Computed values

With HSE06, we obtain for Cl4Mg2Te2W [P3m1] a calculated least direct gap of 1.33 eV.

With r²SCAN, we obtain for LiCaCd [Cmcm] a share of sunlight that a flat surface absorbs of 20 %, a plasmonic quality −ε1/ε2 at 633 nm of 2.16, a reflectance at 633 nm of 81 %, a transmittance of daylight through a film 10 nm thick of 52 %, a contrast of the reflectance between polarisations at 633 nm of 14 points and a ratio of the second-greatest to the greatest of the three principal plasma energies of 0.75.

Calculations on MgZnGeTe3 [R3m] with r2SCAN+rVV10 yield a net magnetic moment of 0.00 μB/atom.

With r²SCAN, we obtain for the Li-Ru-Ga compound LiRuGa2 [Fm-3m] a ratio of the second-greatest to the greatest of the three principal plasma energies of 1, a mean ε2 of the transitions between bands from 800 to 2500 nm of 27.8, a mean absorption of a small sphere in water from 700 to 1350 nm of 5.2 μm² per μm³ and a mean absorption of a small sphere in water from 400 to 700 nm of 20.6 μm² per μm³.

With r²SCAN, we obtain for LiMg2Pd2Sb2 (lithium magnesium palladium antimonide) [P-4m2] a phonon-limited resistivity at 300 K along the best direction in r2SCAN of 14.11 μΩ cm, a ratio of the highest to the lowest resistivity by direction in r2SCAN of 1.08, a phonon-limited resistivity at 77 K by Ziman's formula in r2SCAN of 2.63 μΩ cm, a rise of the phonon-limited resistivity with temperature at 300 K in r2SCAN of 0.36 % per K, a Drude lifetime of the electrons at 300 K of 15.3 fs and a plasma energy in r2SCAN of 4.70 eV.

With r²SCAN, we obtain for Pt5CdSb [P4/mmm] a density of 16.46 g/cm³, an energy above competing phases of -24 meV/atom, a cohesive energy of 4.89 eV/atom and a states at Fermi level of 0.37 per eV per atom.

Calculations on MgNaO4P [P21/c] with r2SCAN+rVV10 yield a calculated band gap of 5.29 eV.

Calculations on H7PSi7 [Pm] with r2SCAN+rVV10 yield a net magnetic moment of 0.00 μB/atom.

With an independent-particle absorption spectrum (r2SCAN+D4, shifted to HSE06's gap), we obtain for ScTeCl [Pmmn] (remark: by direct transitions alone, 0.55 eV above the indirect gap) a photon energy at which absorption reaches 1 per μm of 1.67 eV.

Calculations on the Pa-Pt-In compound PaPtIn [F-43m] with r²SCAN yield a formation energy of -0.77 eV/atom.

With PBEsol, we obtain for ScCoCuAl5 [I4mm] a volume of 14.6 Å³/atom.

With r2SCAN+rVV10 with independent particles and HSE06's gap, we obtain for CsGa2SbSe2 [P-4m2] an electronic permittivity by independent particles of 7.57, a spread of the onset of absorption between polarisations of 0.59 eV, a limiting solar efficiency of a film 500 nm thick of 25.2 % and an absorption coefficient at 589 nm of 2.72 per μm.

Calculations on RbSnF3 (rubidium tin fluoride) [Pmmn] with r²SCAN yield a calculated band gap of 4.00 eV.

Calculations on GaO4Sb [Cmmm] (start: r²SCAN) with GW (G0W0@r2SCAN) yield a calculated band gap of 3.64 eV.

Calculations on BaSrTi2O6 [R3m] with r²SCAN yield a density of 5.54 g/cm³, an energy above competing phases of 9 meV/atom and a cohesive energy of 6.45 eV/atom.

Calculations on RbKTeSe2 [Cm] with at 0 K, r2SCAN yield a largest clamped Pockels coefficient r of 58.31 pm/V, a clamped n³r in the best direction of 1297.9 pm/V and a largest clamped n³r over the permittivity along the field of 64.60 pm/V.

In the lab, YbGa4 (I4/mmm) shows a volume of 20.07 Å³/atom (diffraction). Calculations on YbGa4 [I4/mmm] with r²SCAN yield a volume of 19.4 Å³/atom.

Calculations on SrPt2B2C [I4/mmm] with PBEsol with the coupling to phonons yield a Sommerfeld coefficient γ of 2.39 mJ/(mol K²).

Calculations on Li2SnBi [P4/mmm] with r2SCAN+rVV10 yield a width of the hyperbolic range of photon energy of 0.98 eV, a chroma C* of 13, a lightness L* of 90, a redness a* of 7, a yellowness b* of 12 and a least plasma energy over polarisations of 6.21 eV.

Calculations on NaPd3SnSi [Imm2] with r²SCAN yield a formation energy of -0.57 eV/atom.

With r2SCAN+rVV10, we obtain for HgScCl4 [P-1] (window: 120 400) a strongest Raman line between 120 and 400 cm⁻¹ of 159 cm⁻¹, a scattering efficiency of the strongest Raman line between 120 and 400 cm⁻¹ of 476.5 10⁻⁹ per cm and steradian, a scattering efficiency of all the Raman lines between 120 and 400 cm⁻¹, longitudinal ones aside of 1436.3 10⁻⁹ per cm and steradian, a share of the strongest Raman line between 120 and 400 cm⁻¹ in the area of all above 50 cm⁻¹, longitudinal ones aside of 26 % and a highest vibration at Γ, without the longitudinal shift of 340 cm⁻¹.

In the lab, LuPd (Pm-3m) shows a volume of 19.91 Å³/atom (diffraction). Calculations on B2 LuPd with r²SCAN yield a volume of 19.9 Å³/atom.

With a learned potential, on a structure that the potential relaxed and DFT didn't, we obtain for B2GeRe5W2 [P4/mbm] a volume by a learned potential, on a structure that it relaxed and DFT didn't of 12.91 Å³ per atom, a formation energy by a learned potential, on a structure that it relaxed and DFT didn't of -0.058 eV per atom and an energy above rivals by a learned potential, on a structure that it relaxed and DFT didn't of 106 meV per atom.

With r2SCAN, of the electrons alone, at long wavelengths, we obtain for Bi2ClCsF6 [Pnnm] a birefringence of 0.163 and a refractive index of 1.753.